orthorhombic RhZr (space group Cmcm, no. 63) was studied in DFT (r2SCAN), where its volume equals 18.1 Å³/atom. When RhZr (Pm-3m) is measured, the volume is 17.24 Å³/atom (diffraction).
tetragonal GaNaGeSe₄ (space group I4̄, no. 82) was studied in r2SCAN+rVV10, where its volume equals 26.5 Å³/atom.
Within r2SCAN+rVV10, monoclinic Cu₂GeSe₂S (space group Cc, no. 9) is found to have a volume of 20.1 Å³/atom.
moncheite (PtTe₂) was studied in vdW-DF-cx, where its volume equals 24.5 Å³/atom. When PtTe2 (P-3m1) is measured, the volume is 24.43 Å³/atom (diffraction).
orthorhombic Cu₂La₃Si₃ (space group Cmcm, no. 63) was studied in DFT (r2SCAN), where its volume equals 22.6 Å³/atom.
tetragonal Ag₅MgSr (space group I4̄m2, no. 119) was studied in DFT (r2SCAN), where its volume equals 20.7 Å³/atom.
Within DFT (r2SCAN), monoclinic Rb₂CaWO₁₀P₂ (space group C2, no. 5) is found to have a volume of 15.8 Å³/atom.
Within hybrid DFT (HSE06), monoclinic NaGeTaO₅ (space group C2/c, no. 15) is found to have a volume of 13.0 Å³/atom. Measurements on NaGeTaO5 (C2/c) find a volume of 12.84 Å³/atom (diffraction).
orthorhombic BeCu₇Sr₈F₃₂ (space group Immm, no. 71) was studied in r2SCAN+U, where its volume equals 13.9 Å³/atom.
Within B3LYP, tetragonal Al₇Zn₁₆Cu₈BS₃₂ (space group I4̄2m, no. 121) is found to have a volume of 19.8 Å³/atom.
monoclinic BaI₂·2H₂O (space group C2/c, no. 15) was studied in hybrid DFT (HSE06), where its volume equals 19.1 Å³/atom.
Within DFT (r2SCAN), tetragonal BeAg₂GeS₄ (space group I4̄, no. 82) is found to have a volume of 19.8 Å³/atom.
Within DFT (r2SCAN), tetragonal Rh₂SrGe₂ (space group I4/mmm, no. 139) is found to have a volume of 19.1 Å³/atom.
Within DFT (r2SCAN), NaLaFeH6 (space group F-43m) is found to have a volume of 9.9 Å³/atom.
Ca2BiScO6 (space group P21/c) was studied in r2SCAN+rVV10, where its volume equals 12.7 Å³/atom.
Within r2SCAN+rVV10, rhombohedral SrTl₂Te₂ (space group R3̄m, no. 166) is found to have a volume of 36.0 Å³/atom.